DFT results

Formula & Space group & Case & Theory & Remark & Result & experiment \\
\hline
Li4NH (lithium nitride hydride) & I41/a & - & GGA-PBEsol & - & volume 9.5 A^3/atom & volume 9.79 Å³/atom (293 K, diffraction) \\
K2Ga3 & I4/mmm & neutral Ga vacancy (4-fold site), 30-atom cell, K-rich & PBE+D3(BJ) & doubtful: it includes the strain energy of another functional's geometry & defect formation enthalpy ΔHf 1.02 eV & - \\
SnS2 (tin disulfide) & Fd-3m & (001) surface plane, 5.2 Å film & GGA-PBEsol & - & electron affinity χ 4.65 eV & SnS2 (2H polytype, hexagonal layered, P-3m1): electron affinity 4.16 eV (single crystal, (001) face, 300 K, IPES and XPS secondary electron cut-off) \\
HfS4Ti & Pc & neutral S vacancy (V_S) (site 4 of 4), 24-atom cell, from the pure elements & GGA-PBE & - & defect formation enthalpy ΔHf 1.99 eV & - \\
Pt3In2 & P63/mmc & (0001) surface, 20.6 Å film & GGA-PBEsol & doubtful & N(E) within ~0.2 eV of EF 0.321 states/eV per atom & - \\
AlAsGaN(11-20) & P3m1 & 5.3 Å film & r²SCAN & - & ionization energy 5.23 eV & - \\
Mg4ZnO5 & C2/m & (100) surface, 4.3 Å film & GGA-PBEsol & - & electron affinity χ 3.91 eV & - \\
NbScSi2(010) & Pmc21 & 5.2 Å film & r²SCAN & - & N(E) within ~0.2 eV of EF 0.819 states/eV per atom & - \\